crystal & space group & system & measured & functional & remark & result \\
\hline
SrCaHf2O6 & Pmc21 & - & - & r2SCAN meta-GGA & - & electronic permittivity 4.08; ionic permittivity 24.9; refractive index 2.02; birefringence 0.009; reflectance below the gap 0.114; electronic polarisability 16.0 Å³ per formula unit \\
K2Mg(SO4)2·6H2O & P21/c & - & - & r2SCAN meta-GGA & without LO-TO splitting & highest zone-center phonon frequency 3503 cm-1 \\
Na4FeO4 & P-1 & - & volume 13.48 Å³/atom (diffraction) & r2SCAN+U & - & volume 13 Å³/atom \\
Sc4BCl6 & Pbam & T/K = 600 & - & r2SCAN meta-GGA & metallic, and in good metals electrons carry most of the heat; the lattice part leaves out scattering by electrons, so may be too high & lattice thermal conductivity (a) 1.1 W/(m K); lattice thermal conductivity (b) 1.1 W/(m K); lattice thermal conductivity (c) 4.6 W/(m K) \\